Calculated properties

With SCAN, we obtain for C14 TiMn2 a unit-cell parameter a of 4.932 Å and a unit-cell parameter c of 7.809 Å. Experiment gives TiMn2 (P63/mmc) a = 4.835, c = 7.933 Å (C14).

With BEEF-vdW, with its ensemble's spread, we obtain for InI (space group Cmcm) a formation energy of -0.56 eV atom⁻¹. When it is measured, the formation enthalpy is -116 kJ/mol, or -0.601 eV/atom (orthorhombic).

With vdW-DF2, we obtain for BaAl4Se7 (space group Pc) a unit-cell parameter a of 7.883 Å, a unit-cell parameter b of 6.753 Å, a unit-cell parameter c of 15.220 Å and a β angle of 121.02 degrees.

With r2SCAN, we obtain for zircon-type NdVO4 (remark: the highest of several in any direction) a wavenumber of the LO mode at the zone centre of 956 1/cm.

With BEEF-vdW, we obtain for BiTeCl (space group P63mc) an atomic volume of 37.0 Å³ per atom.

Calculations on Cs3Sb2I9 (space group P-3m1) with r2SCAN+D3 yield a formation energy of -1.03 eV atom⁻¹.

With HSE06, we obtain for TmFeO3 (space group Pnma) (remark: 4f moments left out) a site-resolved spin magnetic moment of Fe of 3.97 μ_B.

Calculations on orthorhombic LaScO3 (space group Pnma) with vdW-DF-cx yield a calculated electronic band gap of 3.94 eV. As measured, it has a band gap of 6.0 eV (onset of optical conductivity).

Calculations on Bi3O4Cl (space group C2/c) with PBE+D3 yield an atomic volume of 18.7 Å³ per atom. Experiment gives Bi3O4Cl (C2/c) a volume of 18.66 Å³/atom (293 K, diffraction).

With r2SCAN+D4, we obtain for cubic BaZrO3 a calculated electronic band gap of 3.75 eV. Measurements on it find a band gap of 4.97 eV (powder, 295 K, diffuse reflectance).

With revPBE, we obtain for hausmannite (Mn3O4) a calculated electronic band gap of 0.99 eV.

Calculations on francisite (BiCu3O2(SeO3)2Cl) with PBE0 yield a site-resolved spin magnetic moment of Cu of 0.76 μ_B.

Calculations on KCN (space group Pmmn) with HSE06 yield an isotropic shear modulus of 5.82 GPa, an E (polycrystalline average) of 15.6 GPa and an isotropic Poisson ratio ν of 0.338.

Calculations on Li2Pt3B (space group P4332) with vdW-DF2 yield a unit-cell parameter a of 7.018 Å. Measurements on it find a = 6.755 Å (diffraction).

With AM05, we obtain for grossular (Ca3Al2Si3O12) an isotropic shear modulus of 100 GPa, an E (polycrystalline average) of 248 GPa, an isotropic Poisson ratio ν of 0.238, an elastic stiffness coefficient c11 of 300 GPa, an elastic stiffness coefficient c12 of 87.2 GPa and an elastic stiffness coefficient c13 of 87.2 GPa. Measurements on Ca3Al2Si3O12 (Ia-3d) find a shear modulus of 107 GPa (grossular garnet), a Poisson's ratio of 0.237 (grossular garnet, 300 K, isotropic average from elastic moduli), a C11 of 318.9 GPa (grossular garnet, single crystal, 300 K) and a C12 of 91 GPa (295 K, Brillouin scattering).

With revTPSS, we obtain for BaPd(IO3)4 (space group P1) a unit-cell parameter a of 5.893 Å, a unit-cell parameter b of 7.395 Å, a unit-cell parameter c of 8.028 Å, a unit cell angle ∠(b, c) of 105.38 degrees, a β angle of 93.71 degrees and an interaxial angle gamma of 113.33 degrees.

With PBE0, we obtain for Ba2InSbSe5 (space group Cmc21) an atomic volume of 30.4 Å³ per atom. Experimentally, Ba2InSbSe5 (Cmc21) has a volume of 29.56 Å³/atom (153 K, diffraction).

With PBE, we obtain for CePt2 (space group Fd-3m) a formation energy of -1.00 eV atom⁻¹.

Calculations on defect stannite HgIn2Te4 with r2SCAN+rVV10 yield an isotropic shear modulus of 15.0 GPa, an E (polycrystalline average) of 38.6 GPa, an isotropic Poisson ratio ν of 0.288, an elastic stiffness coefficient c11 of 43.4 GPa, an elastic stiffness coefficient c12 of 28.7 GPa and an elastic stiffness coefficient c13 of 22.3 GPa. As measured, it has a C11 of 43.1 GPa (defect stannite, single crystal, 77 K or room temperature, ultrasonic pulse superposition), a C12 of 25.4 GPa (defect stannite, single crystal, ultrasonic pulse superposition) and a C13 of 21.8 GPa (defect stannite, single crystal, ultrasonic pulse superposition).

With PBEsol, we obtain for chalcopyrite CuAlSe2 a formation energy of -0.60 eV atom⁻¹.

Calculations on ilmenite CoTiO3 with r2SCAN+D3 (remark: with HSE06's ε∞) yield a highest Γ-point phonon frequency including LO-TO splitting of 782 1/cm.

With revTPSS, we obtain for BaMnF4 (space group Cmc21) (remark: in its own antiferromagnetic order) a magnetic moment of 0.00 μB/atom.

With PET-MAD (a learned potential that was trained on r2SCAN), at its own relaxed structure and not DFT's, we obtain for stibnite Sb2S3 a formation energy of -0.29 eV atom⁻¹. In experiments on it, the formation enthalpy is -157.7 kJ/mol (298 K).

With PBE+U, we obtain for half-Heusler TiNiSb a unit-cell parameter a of 5.955 Å. When it is measured, a = 5.872 Å (diffraction).

With PBEsol, we obtain for zinc-blende CuI a transverse optical phonon frequency at the Γ point of 144 1/cm. In experiments on it, the zone-centre TO phonon is 124 cm⁻¹ (zincblende).

With r2SCAN0, we obtain for monoclinic KLuW2O8 a Debye temp. of 325 K. Experimentally, it has a Debye temperature of 303 K (calorimetric, T^3 term of the low-temperature heat capacity).

With HSE06+D3, we obtain for HgIn2S4 (space group Fd-3m) an atomic volume of 22.4 Å³ per atom. When it is measured, the volume is 22.57 Å³/atom (diffraction).

With r2SCAN, we obtain for Ca5(BO3)3F (space group Cm) an atomisation energy per atom of 6.31 eV atom⁻¹.

With AM05, we obtain for sinoite (Si2ON2) a bulk modulus B of 131 GPa.

With MS2, we obtain for Heusler Co2TiAl (space group Fm-3m) an atomic volume of 12.3 Å³ per atom.

With PBE0, we obtain for pyrochlore Cd2Re2O7 a site-resolved spin magnetic moment of Re of 0.97 μ_B.

Calculations on PbCu2O2 (space group C2/c) with HSE06 yield a formation energy of -0.72 eV atom⁻¹.